Relaxed structures from a DFT study of vanadium (V, which isn't a vacancy) on Hf's site in HfO2 (P21/c)

They can include metastable forms and reference structures, such as a clean host or a free molecule. Learned potentials proposed many of the starting structures, and made any amorphous part.

A periodic cell (Hf23O48V, charge -3), relaxed in DD-RSH-CAM with forces of up to 0.16 eV/Å left:
72
Lattice="5.9776 -5.1817 -5.2301 5.9776 5.1817 -5.2301 3.3847 0 10.4407" pbc="T T T"
O 8.419 0.812 -7.019
Hf 10.235 -0.211 -6.783
Hf 7.345 -2.874 -6.268
Hf 7.292 2.386 -6.32
O 9.026 -1.715 -6.037
O 10.874 1.227 -5.289
O 6.199 3.843 -5.218
O 6.233 -1.262 -5.116
O 11.352 -1.27 -5.113
O 8.086 -3.432 -4.475
O 8.04 1.712 -4.438
Hf 9.717 -2.395 -4.183
Hf 4.739 -2.482 -4.13
Hf 9.739 2.832 -4.136
V 6.696 -4.875 -3.666
Hf 6.871 0.204 -3.722
Hf 11.975 0.212 -3.7
O 8.603 -0.856 -3.412
O 5.324 1.306 -2.762
O 10.416 1.343 -2.719
O 5.056 -3.788 -2.567
O 5.826 -1.315 -2.497
O 10.889 -1.321 -2.485
O 5.735 3.776 -2.495
O 2.542 0.856 -1.862
O 7.601 -4.27 -1.793
O 7.626 0.887 -1.835
O 12.736 0.889 -1.849
Hf 4.229 -0.249 -1.557
Hf 9.323 -0.217 -1.529
Hf 14.48 -0.215 -1.533
Hf 6.422 -2.842 -1.118
Hf 6.422 2.377 -1.116
O 3.062 -1.754 -0.824
O 8.147 -1.704 -0.793
O 8.14 3.469 -0.802
O 4.898 1.244 -0.153
O 9.983 1.255 -0.13
O 5.339 -1.256 0.11
O 10.449 -1.261 0.118
O 7.198 -3.481 0.796
O 7.197 1.696 0.774
O 12.293 1.685 0.776
Hf 8.906 -2.401 1.073
Hf 8.901 2.812 1.06
Hf 6.01 0.208 1.509
Hf 11.122 0.205 1.539
O 2.636 -0.893 1.806
O 7.717 -0.894 1.807
O 12.785 -0.91 1.819
O 7.713 4.281 1.821
O 9.598 -3.897 2.434
O 4.468 1.335 2.467
O 9.54 1.336 2.474
O 9.999 -1.368 2.722
O 4.954 -1.334 2.719
O 10.053 3.838 2.67
O 6.777 0.896 3.376
Hf 3.273 -0.202 3.597
Hf 8.473 -0.248 3.7
Hf 5.587 -2.801 4.141
Hf 5.587 2.372 4.128
O 7.267 -1.688 4.429
O 7.237 3.529 4.437
O 9.016 -3.844 4.975
O 9.127 1.228 5.084
O 4.033 1.265 5.072
O 4.478 -1.267 5.318
O 6.357 1.702 5.976
Hf 8.086 2.876 6.288
Hf 5.194 0.194 6.701
O 6.892 -0.908 7.018

A periodic cell (Hf23O48V, charge -3, net moment 2 μB), relaxed in DD-RSH-CAM with forces of up to 0.19 eV/Å left:
72
Lattice="5.9776 -5.1817 -5.2301 5.9776 5.1817 -5.2301 3.3847 0 10.4407" pbc="T T T"
O 8.439 0.841 -7.03
Hf 10.198 -0.214 -6.779
Hf 7.266 -2.875 -6.282
Hf 7.283 2.406 -6.314
O 9.022 -1.738 -6.054
O 10.867 1.224 -5.338
O 6.183 3.894 -5.162
O 11.324 -1.277 -5.11
O 6.223 -1.237 -5.121
O 8.02 -3.457 -4.461
O 8.043 1.713 -4.444
Hf 9.685 -2.413 -4.186
Hf 9.766 2.803 -4.15
Hf 6.858 0.209 -3.721
Hf 11.983 0.201 -3.706
O 8.585 -0.868 -3.42
O 5.312 1.313 -2.756
O 5.227 -3.828 -2.673
O 10.405 1.33 -2.741
O 5.817 -1.333 -2.51
O 10.878 -1.331 -2.501
O 5.731 3.785 -2.472
O 2.519 0.843 -1.853
O 7.618 0.882 -1.835
O 12.71 0.876 -1.844
O 7.662 -4.281 -1.748
Hf 4.21 -0.235 -1.564
Hf 9.327 -0.22 -1.537
Hf 14.482 -0.187 -1.532
Hf 6.436 -2.844 -1.121
Hf 6.422 2.371 -1.096
O 3.056 -1.748 -0.821
O 8.148 -1.703 -0.802
O 8.14 3.457 -0.801
O 4.88 1.237 -0.143
O 9.975 1.252 -0.132
O 5.348 -1.266 0.1
O 10.462 -1.257 0.101
O 7.173 -3.459 0.802
O 7.183 1.706 0.787
O 12.263 1.736 0.8
Hf 8.906 -2.385 1.075
Hf 8.898 2.815 1.071
Hf 6.006 0.201 1.512
Hf 11.106 0.213 1.524
V 0.947 0.117 1.685
O 2.703 -0.927 1.836
O 7.724 -0.87 1.801
O 12.825 -0.863 1.785
O 7.72 4.307 1.795
O 9.569 -3.877 2.42
O 4.457 1.328 2.464
O 9.54 1.34 2.485
O 4.985 -1.345 2.722
O 10.013 -1.347 2.708
O 10.048 3.844 2.677
O 6.755 0.88 3.386
Hf 3.341 -0.225 3.662
Hf 8.469 -0.228 3.69
Hf 5.589 -2.81 4.135
Hf 5.591 2.38 4.117
O 7.263 -1.682 4.426
O 7.271 3.484 4.409
O 8.941 -3.807 4.977
O 4.044 1.268 5.072
O 9.123 1.25 5.088
O 4.474 -1.259 5.311
O 6.342 1.724 5.992
Hf 8.075 -2.436 6.293
Hf 8.059 2.849 6.285
Hf 5.172 0.211 6.715
O 6.881 -0.887 7.013
